DFT results

Crystal	Space group	Case	Method	Remark	Result	experiment
In2Ga3As4Sb	R3m, rhombohedral	-	DFT (r2SCAN)	-	unit-cell edge length a 4.202 Å; cell parameter along the c axis 51.53 Å	-
β-GaSe	-	2D sheet, 1 layer thick	GLLB-SC	-	calculated bandgap energy 3.31 eV	GaSe (P63/mmc): band gap 2.3 eV (film, 3 layers, 77 K, scanning tunnelling spectroscopy)
(111) fluorite-type CoSi2 surface	-	6.2 Å thin film	DFT (PBE)	doubtful: it includes the strain energy of another functional's geometry	surface energy γ 1.43 J/m²	-
KAlF4	-	(100)-oriented slab, ~7 Å thick, indexed on the ordered crystal's axes, outermost F replaced by Br	HSEsol	-	electron affinity (EA) 2.19 eV	-
clinocervantite (SbO2)	-	Se_Sb (4-fold site), 1 out of 12	DFT (PBEsol)	-	unit-cell edge length a 12.17 Å; lattice parameter b 4.897 Å; cell parameter along the c axis 5.403 Å; doped-site bond distance d_avg, averaged over the 4 nearest neighbours 1.896 Å; relative variation of the volume per atom 1.203 %	-
(100) ordered InP0.8Sb0.2 surface	I-4m2, tetragonal	4.3 Å thin film	optB88-vdW	-	ionization energy 4.81 eV	-
(10-10) delafossite CuInO2 surface	-	4.8 Å thin film	PET-OMat-S+D3(BJ) (machine-learned potential)	-	surface energy γ 1.55 J/m²	-
CaZn5O6	P3m1, trigonal	neutral V_Zn (site 3 of 5), calculated in a cell of 36 atoms	PBEsol+D3(BJ)	doubtful: the moment doesn't fit the electron count, so bands are partly filled on this k-mesh	total magnetization of the cell 1.78 μ_B; maximum spin magnetic moment on a single atom 0.390 μ_B	-